According to PBEsol+DMFT, CaMn₂P₂ (space group I4/mmm) (+1% biaxial strain in the (001) plane, other dimensions held) has a largest lasting moment of a d shell in the paramagnet of 1.007 μB, a largest instantaneous moment of a d shell of 2.119 μB and a mass enhancement of the quasiparticles of 2.356.

At the GW (G0W0 from r²SCAN) level, Tl₄CdHgSi₂Se₈ (space group P4̄2m) (on the lattice of Tl4CdHgSi2Te8) (remark: doubtful) shows an extinction coefficient at 589 nm of 0.111.

At the r²SCANh level, wurtzite cadmium telluride (+1.5% shear strain between [0001] and [11-20]) shows a calculated smallest direct gap of 1.678 eV. Experimentally, CdTe (P63mc) has a band gap of 1.47 eV (film, UV-Vis absorption).

At the PET-OMat-S (machine-learned potential) level, MnPt₆Ni (space group P4/mmm) shows an elastic constant C44 of 88.54 GPa, a Poisson's ratio (Hill average) of 0.339, a longitudinal speed of sound in a polycrystal of 4.000 km/s, a transverse speed of sound in a polycrystal of 1.975 km/s and an elastic Debye temperature of 268.7 K.

At the PET-OMAD-S (machine-learned potential) level, SrAuPb₂Ge (space group I4mm) shows a bulk modulus of 50 GPa.

At the r²SCAN0 level, In₂GaAs₃ (space group P4̄m2) shows a calculated smallest direct gap of 1.371 eV.

According to rev-vdW-DF2, HfPt₂S₆ (space group P3̄1m) has a volume of 20.8 Å³ per atom.

At the r²SCAN level, SrP (space group C2/m) shows a density of states within about 0.2 eV of the Fermi level of 0.497 states/eV per atom.

At the HSE06+BSE level, tetragonal CHN (space group I4mm) (at 2 GPa) shows a binding energy of the lowest direct exciton of 3.567 eV, an energy of the lowest bright exciton of 5.590 eV and a refractive index at 589 nm with excitons of 1.709.

At the HSE06 level, kesterite CZTSe (+2.25% biaxial strain in the (110) plane, other dimensions held) shows a calculated band gap of 0.66 eV. In the lab, unstrained Cu2ZnSnSe4 (kesterite, I-4) shows a band gap of 1.0 eV (approximate value).

At the PBEsol+SOC level, Gd₂CN₂O₂ (space group P3̄m1) shows a largest spin moment on one atom of 6.738 μB and a largest orbital moment on one atom, in size of 0.015 μB.

At the PBEsol level, Al₃N₂As (space group I4̄m2) (-0.75% biaxial strain in the (001) plane) shows a lowest optical phonon at the zone centre (negative if imaginary) of 128.9 cm⁻¹.